Relaxed structures from a DFT study of Ce on In's site in InP (F-43m)

They can include metastable forms and reference structures, such as a clean host or a free molecule. Learned potentials proposed many of the starting structures, and made any amorphous part.

A periodic cell (CeIn63P64, charge +1), relaxed in r2SCAN+rVV10:
128
Lattice="-11.7714 0 11.7714 0 11.7714 11.7714 -11.7714 11.7714 0" pbc="T T T"
In -2.929 2.914 0.015
In -5.859 5.845 0.013
Ce -11.624 11.591 0.138
In -2.947 5.879 2.941
In -5.891 8.818 2.937
In -0.011 2.987 3
P -4.416 4.4 4.407
P -7.361 7.347 4.406
P -10.308 10.294 4.397
P -13.241 13.225 4.417
In -5.888 5.872 5.877
In -14.708 8.803 5.905
In -8.833 8.816 5.877
In -2.946 8.808 5.873
In -5.855 11.736 5.913
In -11.771 11.757 5.893
In -14.719 14.705 5.884
In -8.814 14.691 5.907
In -11.777 17.637 5.882
P -7.358 4.401 7.349
P -4.416 7.34 7.349
P -10.3 7.347 7.354
P -13.238 10.282 7.361
P -7.364 10.28 7.356
P -16.182 13.228 7.354
P -10.297 13.221 7.361
P -13.242 16.166 7.354
In -5.88 2.935 8.817
In -14.698 5.857 8.844
In -8.826 5.878 8.818
In -0.012 8.75 8.759
In -17.632 8.804 8.829
In -11.768 8.814 8.834
In -5.894 8.807 8.819
In -2.925 11.742 8.841
In -14.71 11.76 8.826
In -8.827 11.753 8.835
In -11.772 14.696 8.826
In -5.87 14.682 8.844
In -14.72 17.636 8.817
In -8.818 17.62 8.829
P -10.291 4.403 10.298
P -13.233 7.338 10.306
P -7.356 7.337 10.299
P -16.176 10.282 10.298
P -10.296 10.28 10.304
P -4.42 10.276 10.297
P -19.119 13.226 10.294
P -13.238 13.224 10.299
P -7.353 13.218 10.306
P -16.183 16.166 10.295
P -10.297 16.161 10.298
P -13.242 19.104 10.294
In -8.767 2.986 11.753
In -11.761 5.872 11.776
In -3.005 8.749 11.752
In -14.705 8.814 11.771
In -8.826 8.809 11.771
In -5.889 11.744 11.776
In -17.644 11.757 11.765
In -11.768 11.755 11.771
In -14.711 14.696 11.764
In -8.828 14.693 11.771
In -17.655 17.637 11.761
In -11.772 17.629 11.765
P -13.239 4.404 13.247
P -16.184 7.348 13.241
P -10.29 7.335 13.247
P -19.139 10.295 13.23
P -13.234 10.28 13.242
P -7.356 10.274 13.247
P -16.176 13.221 13.24
P -10.296 13.222 13.243
P -4.422 13.223 13.244
P -13.239 16.161 13.24
P -7.364 16.171 13.242
P -10.31 19.125 13.227
P -21.966 13.361 13.342
P -19.094 16.181 13.263
P -16.203 19.076 13.26
P -13.391 21.942 13.352
In -11.766 8.809 14.711
In -14.703 11.753 14.71
In -8.825 11.755 14.712
In -17.632 14.69 14.722
In -11.768 14.692 14.711
In -5.893 14.706 14.713
In -20.591 17.644 14.718
In -14.708 17.619 14.72
In -8.833 17.651 14.709
In -17.662 20.576 14.716
In -20.541 11.774 14.768
In -3.006 11.771 14.773
In -11.787 20.529 14.766
P -13.238 7.338 16.182
P -16.182 10.282 16.176
P -10.29 10.274 16.181
P -19.082 13.233 16.227
P -13.233 13.218 16.186
P -7.354 13.224 16.183
P -22.045 16.182 16.216
P -16.169 16.153 16.203
P -10.3 16.171 16.176
P -19.113 19.097 16.194
P -13.251 19.071 16.223
P -16.201 22.031 16.214
In -11.76 11.744 17.647
In -8.825 14.706 17.644
In -20.592 20.575 17.646
In -14.698 14.681 17.668
In -17.643 17.628 17.666
In -11.758 17.615 17.682
In -17.653 23.535 17.654
P -13.24 10.277 19.117
P -10.294 13.224 19.115
P -13.232 16.147 19.148
P -19.106 16.154 19.141
P -22.048 19.076 19.105
P -16.17 19.09 19.14
P -19.094 22.031 19.105
P -16.162 13.214 19.15
In -8.763 11.772 20.529
In -11.754 14.686 20.609
P -21.953 21.942 21.917
P -13.202 13.194 22.109
P -16.162 16.147 22.082
P -19.086 19.071 22.058
In -20.542 20.53 23.523

A periodic cell (CeIn63P64, charge +1), relaxed in r2SCAN+rVV10:
128
Lattice="-11.7714 0 11.7714 0 11.7714 11.7714 -11.7714 11.7714 0" pbc="T T T"
In -2.913 2.912 0.021
In -5.85 5.848 0.02
Ce -11.595 11.546 0.168
In -5.892 2.946 2.948
In -8.831 5.894 2.94
In -2.946 5.891 2.947
In -5.891 8.831 2.941
In -3.007 0.014 3.013
In -0.011 2.998 3.002
P -4.413 4.412 4.414
P -7.359 7.359 4.411
P -10.307 10.308 4.4
P -13.239 13.239 4.424
In -8.819 2.945 5.877
In -2.946 2.946 5.891
In -11.75 5.845 5.923
In -5.885 5.884 5.882
In -14.702 8.809 5.914
In -8.83 8.829 5.88
In -2.945 8.819 5.877
In -5.851 11.748 5.92
In -17.647 11.771 5.888
In -11.77 11.768 5.899
In -8.811 14.701 5.912
In -11.774 17.643 5.884
P -7.353 4.411 7.354
P -10.294 7.358 7.359
P -4.413 7.352 7.354
P -13.233 10.291 7.368
P -7.362 10.292 7.361
P -16.177 13.236 7.359
P -10.293 13.231 7.367
P -13.238 16.176 7.361
In -8.753 0.016 8.757
In -5.873 2.946 8.821
In -8.82 5.889 8.823
In -2.945 5.876 8.821
In -17.627 8.811 8.836
In -11.763 8.822 8.841
In -5.891 8.818 8.823
In -0.01 8.756 8.756
In -14.706 11.769 8.832
In -8.825 11.763 8.842
In -11.769 14.705 8.833
In -5.865 14.691 8.85
In -8.814 17.628 8.835
In -11.75 2.912 8.856
In -14.692 5.863 8.852
In -2.912 11.755 8.856
P -10.287 4.416 10.302
P -13.229 7.347 10.312
P -7.35 7.347 10.305
P -16.172 10.292 10.305
P -10.291 10.288 10.311
P -4.417 10.287 10.302
P -19.114 13.24 10.298
P -13.233 13.231 10.305
P -7.35 13.228 10.312
P -16.175 16.176 10.3
P -10.294 16.171 10.305
P -13.238 19.117 10.299
In -8.765 2.997 11.757
In -11.757 5.882 11.783
In -14.701 8.824 11.777
In -8.82 8.817 11.778
In -3.008 8.756 11.756
In -17.64 11.769 11.769
In -11.762 11.762 11.778
In -5.885 11.755 11.784
In -14.705 14.705 11.77
In -8.825 14.701 11.778
In -17.652 17.642 11.766
In -11.769 17.641 11.77
P -16.183 7.361 13.246
P -19.14 10.309 13.232
P -13.23 10.289 13.249
P -16.172 13.232 13.245
P -10.291 13.229 13.25
P -13.233 16.171 13.245
P -7.363 16.182 13.248
P -10.31 19.142 13.23
P -13.238 4.417 13.252
P -10.285 7.345 13.254
P -7.349 10.282 13.254
P -4.42 13.236 13.252
P -21.976 13.371 13.333
P -19.091 16.189 13.268
P -16.2 19.081 13.267
P -13.401 21.946 13.366
In -11.762 8.819 14.718
In -14.699 11.763 14.716
In -8.819 11.762 14.719
In -17.628 14.7 14.728
In -11.763 14.7 14.717
In -14.703 17.626 14.727
In -20.586 17.653 14.724
In -17.656 20.584 14.723
In -20.544 11.792 14.767
In -11.789 20.537 14.778
P -13.235 7.349 16.188
P -16.181 10.293 16.18
P -10.285 10.283 16.188
P -19.081 13.242 16.23
P -13.229 13.228 16.192
P -7.349 13.232 16.19
P -22.041 16.189 16.218
P -16.164 16.162 16.21
P -10.294 16.181 16.18
P -19.108 19.106 16.2
P -13.245 19.073 16.235
P -16.196 22.038 16.224
In -11.755 11.755 17.653
In -14.692 14.69 17.677
In -17.639 17.638 17.672
In -20.586 20.585 17.652
P -13.237 10.288 19.121
P -10.288 13.236 19.12
P -19.101 16.163 19.147
P -22.043 19.082 19.106
P -16.164 19.097 19.148
P -19.086 22.04 19.11
P -16.154 13.221 19.16
P -13.225 16.148 19.163
P -21.94 21.945 21.904
P -13.173 13.177 22.141
P -16.152 16.148 22.09
P -19.077 19.074 22.064
In -20.533 20.537 23.522

A periodic cell (CeIn26P27, charge +1), relaxed in r2SCAN+rVV10 with forces of up to 0.11 eV/Å left:
54
Lattice="-8.8286 0 8.8286 0 8.8286 8.8286 -8.8286 8.8286 0" pbc="T T T"
In -5.881 3.006 2.924
In -2.992 0.078 2.99
In -8.824 5.859 3.011
P -4.404 4.462 4.4
P -7.36 7.398 4.396
P -10.291 10.345 4.413
In -5.827 0.078 5.815
In -8.809 2.967 5.88
In -2.929 3.009 5.878
In -11.759 5.917 5.878
In -5.879 5.934 5.863
In -8.83 8.865 5.878
P -7.351 4.455 7.333
P -10.294 7.385 7.342
P -4.411 7.404 7.342
P -13.224 10.344 7.34
P -7.356 10.333 7.344
P -10.281 13.307 7.354
In -11.746 2.97 8.83
In -5.905 2.963 8.791
In -14.622 5.857 8.814
In -8.821 5.922 8.808
In -3.03 5.864 8.813
In -11.76 8.866 8.803
In -5.887 8.871 8.817
In -8.822 11.811 8.81
Ce -8.844 17.346 8.792
P -16.232 10.313 10.232
P -10.295 4.459 10.285
P -13.236 7.399 10.277
P -7.353 7.388 10.278
P -10.289 10.332 10.275
P -4.419 10.345 10.283
P -13.285 13.221 10.294
P -7.361 13.3 10.275
P -10.479 16.056 10.466
In -8.842 2.963 11.731
In -5.894 5.92 11.744
In -14.725 8.874 11.738
In -8.816 8.87 11.743
In -11.767 11.788 11.745
In -11.767 5.937 11.756
P -10.291 7.406 13.223
P -13.249 10.323 13.214
P -7.35 10.343 13.213
P -16.172 13.223 13.183
P -13.24 16.194 13.229
P -10.314 13.221 13.262
In -8.828 5.864 14.608
In -11.775 8.883 14.69
In -14.717 11.791 14.695
P -15.999 16.053 15.99
P -10.27 10.326 16.194
P -13.199 13.219 16.153

A periodic cell (CeIn63P64, charge +1), relaxed in r2SCAN+rVV10:
128
Lattice="-11.7714 0 11.7714 0 11.7714 11.7714 -11.7714 11.7714 0" pbc="T T T"
In -2.961 2.958 0.015
In -5.869 5.861 0.011
In -8.828 5.892 2.945
In -2.948 5.89 2.948
In -5.884 8.827 2.942
In -3.012 0.02 3.011
In -5.895 2.949 2.951
In -0.017 2.954 2.956
In -11.774 8.763 3.015
In -8.818 11.77 2.955
P -4.417 4.416 4.418
P -7.359 7.362 4.414
P -10.308 10.3 4.415
P -13.249 13.241 4.425
In -5.887 -0.001 5.887
In -8.822 2.949 5.878
In -2.95 2.949 5.895
In -11.761 5.861 5.903
In -5.887 5.891 5.886
In -0.013 5.861 5.867
In -14.716 8.816 5.901
In -8.831 8.827 5.888
In -2.943 8.828 5.884
In -5.889 11.75 5.883
In -11.78 11.767 5.895
In -8.833 14.699 5.885
P -7.355 4.416 7.355
P -10.302 7.353 7.356
P -4.414 7.362 7.359
P -13.247 10.291 7.36
P -7.364 10.295 7.362
P -16.188 13.237 7.356
P -10.306 13.237 7.36
P -13.247 16.185 7.364
In -8.762 0.02 8.761
In -5.878 2.949 8.822
In -11.758 2.957 8.811
In -14.709 5.874 8.835
In -8.825 5.89 8.824
In -2.944 5.893 8.828
In -17.644 8.816 8.828
In -11.772 8.823 8.831
In -5.888 8.828 8.829
In -14.716 11.768 8.828
In -8.835 11.77 8.832
In -2.962 11.773 8.81
In -11.777 14.711 8.83
In -5.89 14.7 8.829
In -8.826 17.631 8.824
P -10.299 4.417 10.296
P -13.244 7.35 10.3
P -7.357 7.355 10.301
P -16.184 10.291 10.297
P -10.302 10.293 10.3
P -4.416 10.302 10.307
P -19.119 13.241 10.294
P -13.244 13.236 10.3
P -7.362 13.238 10.305
P -16.18 16.185 10.297
P -10.303 16.179 10.302
P -13.236 19.138 10.308
In -8.817 2.954 11.755
In -11.773 5.885 11.771
In -5.906 5.861 11.76
In -20.53 8.763 11.771
In -14.713 8.823 11.771
In -8.833 8.824 11.771
In -3.016 8.765 11.773
In -17.65 11.767 11.764
In -11.773 11.766 11.771
In -5.897 11.769 11.778
In -14.714 14.71 11.767
In -8.832 14.711 11.776
In -11.773 17.648 11.772
Ce -11.781 23.336 11.764
P -13.247 4.418 13.245
P -16.187 7.353 13.242
P -10.302 7.351 13.242
P -19.129 10.299 13.237
P -13.244 10.293 13.242
P -7.362 10.292 13.245
P -16.185 13.237 13.237
P -10.301 13.235 13.243
P -4.425 13.242 13.249
P -19.133 16.17 13.243
P -13.242 16.178 13.241
P -7.364 16.185 13.247
P -10.308 19.136 13.237
P -22.057 13.272 13.258
P -16.223 19.081 13.259
P -13.395 21.937 13.394
In -8.838 5.873 14.707
In -11.773 8.824 14.711
In -5.903 8.817 14.716
In -14.712 11.77 14.709
In -8.829 11.769 14.716
In -17.66 14.699 14.71
In -11.768 14.71 14.712
In -14.72 17.631 14.717
P -13.243 7.355 16.187
P -16.181 10.294 16.181
P -10.299 10.292 16.183
P -19.125 13.23 16.191
P -13.24 13.238 16.182
P -7.356 13.236 16.188
P -22.072 16.17 16.183
P -16.193 16.164 16.188
P -10.297 16.184 16.18
P -19.135 19.105 16.181
P -13.26 19.08 16.221
P -16.211 22.045 16.211
In -8.829 8.816 17.642
In -11.766 11.769 17.647
In -14.715 14.7 17.654
In -17.66 17.643 17.656
P -13.237 10.302 19.129
P -16.198 13.232 19.118
P -10.296 13.241 19.119
P -19.127 16.164 19.123
P -13.247 16.171 19.128
P -22.057 19.081 19.093
P -16.183 19.104 19.132
P -19.106 22.045 19.104
In -11.77 8.765 20.528
P -21.921 21.938 21.923
P -13.268 13.28 22.048
P -16.187 16.171 22.069
P -19.095 19.081 22.056

A periodic cell (CeIn63P64, atomic moments summing to 0.9 μB), relaxed in r2SCAN+rVV10:
128
Lattice="-11.7714 0 11.7714 0 11.7714 11.7714 -11.7714 11.7714 0" pbc="T T T"
In -2.955 2.953 0.004
In -5.865 5.858 0.009
In -5.891 2.942 2.948
In -8.829 5.886 2.943
In -2.947 5.89 2.945
P -4.416 4.414 4.416
P -7.358 7.359 4.413
P -10.304 10.299 4.408
P -13.248 13.243 4.414
In -8.824 2.942 5.882
In -2.946 2.943 5.889
In -11.762 5.86 5.906
In -5.886 5.89 5.885
In -0.009 5.865 5.87
In -8.831 8.832 5.883
In -17.655 11.768 5.886
In -11.776 11.771 5.883
In -5.882 11.76 5.889
In -8.829 14.709 5.885
P -7.355 4.414 7.355
P -10.299 7.356 7.354
P -4.414 7.359 7.357
P -13.243 10.295 7.356
P -7.361 10.297 7.357
P -16.186 13.237 7.355
P -10.303 13.239 7.356
P -13.246 16.182 7.358
In -5.88 2.944 8.823
In -11.768 2.954 8.817
In -14.709 5.875 8.834
In -8.825 5.891 8.824
In -2.943 5.887 8.826
In -11.771 8.825 8.828
In -5.888 8.831 8.827
In -20.544 11.768 8.773
In -14.716 11.767 8.826
In -8.83 11.773 8.829
In -11.773 14.712 8.828
In -5.883 14.706 8.83
In -8.825 17.642 8.825
P -10.295 4.419 10.295
P -13.242 7.354 10.3
P -7.354 7.355 10.298
P -16.186 10.294 10.299
P -10.299 10.296 10.3
P -4.414 10.296 10.302
P -19.126 13.243 10.292
P -13.243 13.236 10.299
P -7.356 13.238 10.304
P -16.182 16.182 10.296
P -10.301 16.181 10.301
P -13.243 19.131 10.299
In -8.803 2.971 11.767
In -11.771 5.884 11.771
In -5.898 5.868 11.762
In -14.715 8.825 11.771
In -8.827 8.825 11.771
In -17.658 11.77 11.765
In -11.771 11.767 11.772
In -5.885 11.768 11.777
In -14.714 14.712 11.769
In -8.829 14.711 11.773
In -11.772 17.656 11.77
In -14.776 20.541 11.778
Ce -11.743 23.386 11.794
P -13.247 4.418 13.247
P -16.188 7.354 13.243
P -10.3 7.354 13.243
P -19.133 10.298 13.237
P -13.243 10.295 13.244
P -7.356 10.294 13.245
P -16.186 13.239 13.239
P -10.298 13.235 13.245
P -19.117 16.189 13.246
P -13.241 16.181 13.242
P -7.359 16.181 13.247
P -10.301 19.131 13.241
P -4.417 13.241 13.251
P -21.99 13.339 13.32
P -16.223 19.08 13.252
P -13.409 21.91 13.404
In -11.773 2.969 14.736
In -8.831 5.88 14.711
In -17.659 8.831 14.711
In -11.771 8.825 14.716
In -20.574 11.785 14.738
In -14.713 11.772 14.713
In -8.826 11.767 14.718
In -17.656 14.709 14.713
In -11.77 14.711 14.715
In -14.717 17.643 14.718
In -17.662 20.59 14.716
In -11.785 20.539 14.775
In -14.768 23.54 14.768
P -13.245 7.354 16.187
P -16.185 10.296 16.182
P -10.298 10.293 16.188
P -19.109 13.24 16.204
P -13.239 13.237 16.187
P -7.354 13.236 16.19
P -22.067 16.188 16.194
P -16.186 16.171 16.19
P -10.296 16.181 16.184
P -19.13 19.114 16.183
P -13.251 19.077 16.228
P -16.214 22.05 16.217
In -14.715 8.831 17.655
In -11.766 11.768 17.658
In -14.712 14.707 17.66
In -17.656 17.649 17.657
In -20.598 20.59 17.651
In -14.714 20.588 17.666
P -13.241 10.296 19.129
P -16.195 13.236 19.119
P -10.292 13.24 19.127
P -19.124 16.171 19.127
P -13.243 16.178 19.128
P -22.061 19.079 19.089
P -16.18 19.111 19.134
P -19.095 22.05 19.099
In -23.535 20.539 20.535
In -14.729 11.779 20.585
In -17.649 20.588 20.599
P -21.906 21.906 21.901
P -13.297 13.305 22.018
P -16.186 16.177 22.071
P -19.085 19.075 22.062
In -20.537 20.537 23.529

A periodic cell (CeIn26P27, atomic moments summing to 0.9 μB), relaxed in r2SCAN+rVV10 with forces of up to 0.25 eV/Å left:
54
Lattice="-8.8286 0 8.8286 0 8.8286 8.8286 -8.8286 8.8286 0" pbc="T T T"
In -5.789 5.836 0.052
In -0.023 2.832 2.843
In -6.027 8.829 2.823
In -5.838 2.983 3.008
In -8.798 5.831 3.062
In -11.808 8.862 3.06
P -4.362 4.455 4.48
P -7.339 7.357 4.467
P -10.286 10.319 4.48
In -8.795 3.022 5.881
In -11.768 5.876 5.907
In -5.816 5.946 5.947
In -8.82 8.828 5.926
In -14.615 8.861 5.87
In -5.901 11.762 5.889
In -11.713 11.839 5.959
P -7.33 4.459 7.376
P -10.299 7.347 7.377
P -4.332 7.414 7.431
P -13.196 10.32 7.389
P -7.344 10.299 7.4
P -10.234 13.314 7.441
Ce -0.474 8.292 8.386
In -6.007 2.829 8.822
In -11.797 3.028 8.881
In -8.817 5.905 8.856
In -11.75 8.831 8.856
In -5.853 8.868 8.89
In -8.789 11.784 8.889
In -11.86 14.63 8.96
P -16.427 10.109 10.076
P -10.297 4.46 10.346
P -13.21 7.363 10.338
P -7.345 7.376 10.331
P -10.276 10.299 10.335
P -13.356 13.128 10.311
P -4.379 10.333 10.362
P -7.318 13.257 10.36
P -10.463 16.013 10.595
In -8.785 8.868 11.823
In -11.788 11.761 11.777
In -14.727 14.697 11.78
In -11.725 5.95 11.856
P -13.363 10.294 13.144
P -16.197 13.134 13.155
P -10.246 7.416 13.345
P -7.311 10.333 13.296
P -10.327 13.21 13.261
P -13.249 16.15 13.256
In -11.855 8.968 14.649
In -17.541 14.642 14.653
P -10.418 10.524 16.09
P -15.919 16.031 16.058
P -13.248 13.217 16.178

A periodic cell (CeIn26P27, atomic moments summing to 0.9 μB), relaxed in r2SCAN+rVV10:
54
Lattice="-8.8286 0 8.8286 0 8.8286 8.8286 -8.8286 8.8286 0" pbc="T T T"
In -2.978 0.032 2.995
In -5.874 2.975 2.957
In -8.822 5.847 3.017
P -4.4 4.444 4.428
P -7.354 7.372 4.422
P -10.297 10.32 4.426
In -5.833 0.032 5.852
In -8.815 2.978 5.887
In -2.927 2.981 5.899
In -11.766 5.899 5.892
In -5.871 5.923 5.897
In -8.828 8.848 5.891
P -7.348 4.441 7.357
P -10.296 7.371 7.361
P -4.396 7.385 7.37
P -13.228 10.321 7.358
P -7.354 10.312 7.368
P -10.282 13.278 7.374
Ce -8.933 17.372 8.726
In -5.92 2.928 8.819
In -11.774 2.979 8.846
In -14.641 5.848 8.838
In -8.825 5.907 8.832
In -11.766 8.849 8.829
In -5.877 8.855 8.842
In -8.819 11.794 8.839
In -3.015 5.838 8.851
P -10.299 4.442 10.31
P -13.233 7.371 10.305
P -7.353 7.376 10.304
P -16.226 10.295 10.255
P -10.289 10.312 10.303
P -4.407 10.323 10.316
P -13.294 13.197 10.302
P -7.348 13.266 10.31
P -10.482 16.01 10.505
In -8.835 2.927 11.734
In -14.745 8.857 11.74
In -11.757 5.923 11.788
In -5.89 5.895 11.766
In -8.815 8.855 11.781
In -11.772 11.781 11.768
P -13.274 10.311 13.212
P -16.183 13.197 13.191
P -13.243 16.183 13.243
P -10.286 7.386 13.265
P -7.343 10.323 13.253
P -10.311 13.22 13.269
In -8.803 5.839 14.643
In -11.799 8.888 14.688
In -14.717 11.782 14.714
P -15.98 16.012 16.008
P -10.366 10.416 16.125
P -13.218 13.22 16.177

A periodic cell (CeIn26P27, charge +1), relaxed in HSE06:
54
Lattice="-8.8286 0 8.8286 0 8.8286 8.8286 -8.8286 8.8286 0" pbc="T T T"
In -2.959 2.958 0.017
In -5.829 5.831 0.008
In -5.894 2.957 2.938
In -0.031 2.959 2.939
In -2.957 5.895 2.937
In -3.001 0.033 2.986
In -8.824 5.831 3.002
P -4.422 4.42 4.407
P -7.369 7.367 4.405
P -10.306 10.303 4.413
In -5.844 0.034 5.83
In -8.816 2.958 5.872
In -2.951 2.956 5.877
In -11.768 5.891 5.891
In -5.894 5.895 5.871
In -8.841 8.834 5.884
In -5.905 11.762 5.883
P -7.365 4.426 7.348
P -4.425 7.365 7.349
P -10.305 7.36 7.353
P -13.243 10.304 7.35
P -7.37 10.296 7.354
P -10.303 13.249 7.354
In -5.889 2.959 8.796
In -3.013 5.84 8.806
In -8.837 5.896 8.821
In -11.774 8.835 8.817
In -5.901 8.834 8.824
In -8.838 11.77 8.82
Ce -8.842 17.457 8.817
P -10.309 4.426 10.294
P -13.251 7.367 10.291
P -7.368 7.36 10.29
P -16.197 10.326 10.286
P -10.305 10.296 10.289
P -4.431 10.302 10.294
P -13.274 13.215 10.303
P -7.371 13.245 10.289
P -10.433 16.068 10.422
In -5.907 5.892 11.751
In -14.713 8.837 11.774
In -8.834 8.834 11.758
In -11.776 11.762 11.753
P -10.308 7.365 13.234
P -13.254 10.309 13.232
P -7.365 10.302 13.229
P -16.182 13.215 13.213
P -13.251 16.161 13.236
P -10.325 13.211 13.258
In -8.85 5.84 14.645
In -11.796 8.838 14.692
P -16.062 16.069 16.057
P -10.312 10.33 16.178
P -13.229 13.211 16.163

A periodic cell (CeIn26P27, net moment 1 μB), relaxed in HSE06:
54
Lattice="-8.8286 0 8.8286 0 8.8286 8.8286 -8.8286 8.8286 0" pbc="T T T"
In -5.901 2.98 2.93
In -2.997 0.026 2.975
P -4.427 4.443 4.402
P -7.374 7.385 4.391
P -10.315 10.322 4.402
In -5.852 0.026 5.832
In -8.825 2.928 5.92
In -2.956 2.974 5.871
In -11.768 5.896 5.89
In -5.901 5.923 5.867
In -8.845 8.856 5.875
P -7.358 4.442 7.347
P -13.252 10.323 7.341
P -10.31 13.267 7.346
P -10.303 7.377 7.354
P -4.425 7.373 7.352
P -7.369 10.311 7.356
In -11.74 2.928 8.835
In -5.879 2.986 8.812
In -3.021 5.846 8.817
In -8.833 5.907 8.824
In -5.892 8.848 8.828
In -11.782 8.856 8.813
In -8.84 11.795 8.817
Ce -8.706 17.385 8.948
P -10.31 4.442 10.3
P -13.264 7.384 10.284
P -7.36 7.37 10.297
P -10.301 10.311 10.289
P -4.427 10.32 10.301
P -13.264 13.223 10.312
P -7.374 13.279 10.284
P -16.104 10.433 10.379
P -10.508 16.006 10.475
In -8.843 2.985 11.776
In -11.788 5.922 11.758
In -5.892 5.899 11.764
In -8.829 8.848 11.765
In -14.681 8.887 11.804
In -11.769 11.779 11.77
In -8.861 14.66 11.845
P -10.304 7.373 13.235
P -7.358 10.32 13.233
P -16.172 13.223 13.22
P -13.242 16.18 13.243
P -13.209 10.314 13.276
P -10.309 13.195 13.296
In -8.837 5.845 14.635
In -11.745 8.856 14.741
In -14.716 11.778 14.717
P -16.006 16.004 15.978
P -10.268 10.298 16.222
P -13.189 13.194 16.178
In -14.639 14.659 17.627

A periodic cell (CeIn26P27, charge -1, net moment 2 μB), relaxed in HSE06 with forces of up to 0.18 eV/Å left:
54
Lattice="-8.8286 0 8.8286 0 8.8286 8.8286 -8.8286 8.8286 0" pbc="T T T"
In -2.933 2.944 0.015
In -5.888 2.958 2.939
In -0.019 2.956 2.94
In -2.974 0.02 2.966
In -8.841 5.852 2.994
P -4.415 4.427 4.414
P -7.357 7.37 4.403
P -10.301 10.303 4.418
In -5.863 0.02 5.853
In -8.814 2.942 5.895
In -2.94 2.955 5.887
In -11.767 5.888 5.89
In -5.886 5.907 5.884
In -8.828 8.836 5.887
P -7.354 4.428 7.349
P -10.299 7.361 7.357
P -4.412 7.369 7.356
P -13.239 10.303 7.354
P -7.356 10.31 7.357
P -10.296 13.261 7.358
In -5.89 2.955 8.808
In -14.663 5.852 8.82
In -8.829 5.89 8.827
In -2.995 5.857 8.83
In -11.77 8.836 8.827
In -5.887 8.836 8.831
In -8.828 11.788 8.83
Ce -8.813 17.553 8.846
P -10.306 4.428 10.303
P -13.251 7.37 10.301
P -7.362 7.362 10.295
P -10.3 10.31 10.301
P -4.422 10.308 10.301
P -13.268 13.222 10.298
P -7.36 13.267 10.299
P -16.107 10.402 10.378
P -10.445 16.049 10.438
In -11.772 5.907 11.772
In -5.895 5.893 11.761
In -8.826 8.836 11.77
In -14.694 8.86 11.791
In -11.771 11.787 11.772
P -10.3 7.37 13.246
P -7.356 10.309 13.234
P -16.185 13.222 13.22
P -13.243 16.183 13.243
P -13.233 10.313 13.252
P -10.299 13.217 13.274
In -8.823 5.858 14.662
In -11.774 8.85 14.712
In -14.712 11.787 14.716
P -16.046 16.051 16.045
P -10.36 10.378 16.128
P -13.212 13.218 16.189

A periodic cell (CeIn26P27, charge +1), relaxed in DD-RSH-CAM with forces of up to 0.12 eV/Å left:
54
Lattice="-8.8286 0 8.8286 0 8.8286 8.8286 -8.8286 8.8286 0" pbc="T T T"
In -2.96 2.955 0.018
In -5.838 5.831 0.007
In -0.036 2.968 2.946
In -2.961 5.895 2.936
In -2.997 0.031 2.979
P -4.422 4.416 4.407
P -7.372 7.365 4.4
P -10.305 10.3 4.412
In -5.849 0.031 5.834
In -0.028 5.844 5.825
In -2.951 2.949 5.875
In -8.816 2.954 5.872
In -11.772 5.888 5.888
In -5.896 5.894 5.866
In -8.841 8.831 5.883
In -2.963 8.832 5.868
In -5.907 11.762 5.881
P -7.367 4.428 7.345
P -10.309 7.356 7.35
P -4.429 7.362 7.346
P -13.244 10.301 7.351
P -7.368 10.293 7.351
P -10.303 13.24 7.353
In -5.881 2.969 8.789
In -3.005 5.844 8.797
In -8.838 5.895 8.82
In -11.775 8.831 8.818
In -5.901 8.83 8.823
In -8.838 11.763 8.82
Ce -8.812 17.492 8.846
P -10.312 4.428 10.292
P -13.256 7.365 10.288
P -7.368 7.356 10.291
P -16.192 10.341 10.289
P -10.307 10.293 10.29
P -4.433 10.299 10.293
P -13.268 13.222 10.3
P -7.372 13.239 10.288
P -10.42 16.086 10.399
In -5.906 5.89 11.752
In -14.709 8.836 11.777
In -8.835 8.83 11.758
In -11.778 11.762 11.751
In -5.894 11.78 11.767
In -8.827 14.66 11.82
P -10.31 7.363 13.232
P -13.251 10.309 13.236
P -7.368 10.299 13.229
P -16.185 13.221 13.218
P -13.251 16.164 13.236
P -10.324 13.211 13.255
P -16.083 16.086 16.071
P -10.297 10.315 16.195
P -13.232 13.211 16.165

A periodic cell (CeIn26P27, net moment 1 μB), relaxed in DD-RSH-CAM:
54
Lattice="-8.8286 0 8.8286 0 8.8286 8.8286 -8.8286 8.8286 0" pbc="T T T"
In -5.903 2.984 2.929
In -2.998 0.033 2.974
P -4.427 4.447 4.402
P -7.375 7.388 4.389
P -10.314 10.323 4.403
In -5.853 0.033 5.83
In -8.828 2.918 5.931
In -2.955 2.974 5.871
In -11.77 5.893 5.888
In -5.904 5.927 5.867
In -8.845 8.857 5.876
P -7.36 4.443 7.345
P -4.425 7.375 7.349
P -13.252 10.323 7.342
P -10.309 13.267 7.347
P -10.305 7.374 7.352
P -7.365 10.315 7.352
In -11.729 2.919 8.833
In -5.885 2.983 8.807
In -3.022 5.849 8.813
In -8.832 5.909 8.825
In -11.78 8.857 8.814
In -5.892 8.85 8.828
In -8.84 11.794 8.817
Ce -8.687 17.348 8.967
P -10.311 4.443 10.298
P -13.265 7.387 10.283
P -7.357 7.37 10.3
P -10.304 10.315 10.293
P -4.428 10.324 10.3
P -13.266 13.22 10.305
P -7.376 13.281 10.283
P -16.118 10.428 10.362
P -10.517 16.009 10.477
In -8.847 2.981 11.768
In -11.788 5.927 11.755
In -5.89 5.896 11.766
In -8.829 8.85 11.765
In -14.689 8.892 11.795
In -11.772 11.784 11.774
In -8.862 14.667 11.843
P -10.306 7.375 13.234
P -7.36 10.324 13.232
P -16.179 13.219 13.218
P -13.241 16.185 13.243
P -13.21 10.307 13.276
P -10.301 13.192 13.299
In -8.84 5.849 14.634
In -11.737 8.861 14.75
In -14.711 11.783 14.714
P -16.004 16.007 15.969
P -10.243 10.271 16.248
P -13.187 13.192 16.187
In -14.642 14.666 17.627
